Crystal  Symmetry  System  experiment  Method  Remark  Result
Li₄SrSe₂I₂  P4/mmm  -  -  PET-OMat-S (machine-learned potential)  -  mean atomic volume 29 Å3/atom
ZrReS₂Te₂  P6̄m2  -  -  GGA-PBE  -  total magnetic moment per atom 0.1 μB/atom
ordered Sn₁.₅Ge₁.₅As₄  R3  -  -  GGA-PBE  -  mean atomic volume 26 Å3/atom
NaTlSb2Se4  C2/m  +2% uniaxial strain along [001]  -  SevenNet-0 (machine-learned potential)  -  mean atomic volume 29 Å3/atom
VTaHfC₃ (vanadium tantalum hafnium carbide)  P3m1  -  -  GGA-PBEsol  -  density 11.62 g/cc; nearest-neighbor distance averaged over all atoms 2.173 Å; cell parameter a 3.124 Å; length of lattice vector c 7.543 Å; mean distance between the hafnium site and the 6 closest atoms 2.258 Å
Ir  -  -  volume 14.15 Å³/atom (diffraction)  GGA-PBE  -  mean atomic volume 14 Å3/atom
Co4TiAl3  Im-3m  -  -  DFT-LDA  doubtful  compression modulus 212 GPa
WTiMo₂Te₈ (tungsten titanium molybdenum telluride)  Pmm2  +1.5% uniaxial strain along [100], other dimensions held  -  rev-vdW-DF2  -  density of electronic states g(E) within roughly 0.4 eV on either side of the Fermi level 0.439 states/eV per atom; strain energy 1.843 meV/atom; uniaxial stress (tension positive) 1.633 GPa
Cr2Te3  R-3  +1.2% uniaxial strain along [0001]  -  HSE  -  calculated band gap 0.0 eV
cubic PbHfO₃  -  -  -  GGA-PBE  without LO-TO splitting  highest-frequency Γ mode without LO–TO splitting 546 cm^-1
ReSSe  -  free-standing 2D crystal, on the lattice of WSSe  -  GGA-PBE  doubtful  E_vac − E_F 4.1 eV
Ca₂CrNbO₆ (calcium chromium niobium oxide)  P2₁/m  -  -  PBE+U  -  mean atomic volume 12 Å3/atom
RbLuTi₂O₆ (rubidium lutetium titanium oxide)  Amm2  on the lattice of KLuTi2O6  -  GGA-PBEsol  -  calculated band gap 2.3 eV
CsRbSiBrI₅  Imm2  +2.4% biaxial strain in the (001) plane  -  r²SCAN  -  maximum first-shell bond length around rubidium 4.169 Å; out-of-plane strain ε_⊥ for the (001) orientation -2.637 %
ordered HgTe₀.₇₅Se₀.₂₅  P4̄3m  on the lattice of Cd4Te3Se  -  DFT-LDA  doubtful: the k-mesh, or the interpolation on it, may be too coarse  G_H 10.68 GPa; Young's modulus (Voigt–Reuss–Hill average) 30.07 GPa; C11 61.92 GPa; C12 50.45 GPa; C44 16.18 GPa; Poisson's ratio from the Hill-averaged bulk and shear moduli 0.408
HfZr4N5  R-3m  +2% biaxial strain in the (0001) plane  -  PET-OMat-S (machine-learned potential)  -  mean atomic volume 12 Å3/atom
Nb₂WIrO₈ (niobium tungsten iridium oxide)  Cmm2  -  -  TPSS  doubtful: it includes the strain energy of another functional's geometry  formation energy per atom -1.9 eV atom⁻¹
Sn₂HgSeTe₂  P3̄m1  -1.5% biaxial strain in the (0001) plane  -  PET-MAD-S 1.6 (machine-learned potential)  -  mean atomic volume 29 Å3/atom
Ca2NiAs2O8  C2/m  -  -  PBE+U  -  total magnetic moment per atom 0.0 μB/atom
wurtzite LiCl  -  -2.4% biaxial strain in the (0001) plane  -  MACE-MPA-0 (machine-learned potential)  -  strain energy 3.371 meV/atom; average in-plane normal stress (+ tensile, − compressive) -1.073 GPa
VNiSi (vanadium nickel silicide)  F4̄3m  -  -  GGA-PBEsol  without LO-TO splitting  highest-frequency Γ mode without LO–TO splitting 338 cm^-1
ordered Ge₀.₂₅Si₀.₇₅  Pmn2₁  +1.5% biaxial strain in the (001) plane  -  MACE-MPA-0 (machine-learned potential)  -  frequency of the lowest Γ-point optical mode (negative values denote imaginary frequencies) 104.2 cm^-1
high quartz (SiO₂)  -  +0.5% uniaxial strain along [1-100]  unstrained SiO2 (α-quartz, P3121): band gap 8.9 eV  PBE+D3(BJ)  -  calculated band gap 5.7 eV
Ir-Sn compound IrSn₂  Fm3̄m  at 2 GPa  IrSn2 (cF12, Fm-3m) at ambient pressure: a = 6.34 Å  GGA-PBEsol  -  cell parameter a 6.306 Å; density 11.38 g/cc; nearest-neighbor distance averaged over all atoms 2.731 Å; shortest Ir–X distance (X in the first shell) 2.731 Å; maximum first-shell bond length around iridium 2.731 Å; volume strain ε_V -1.459 %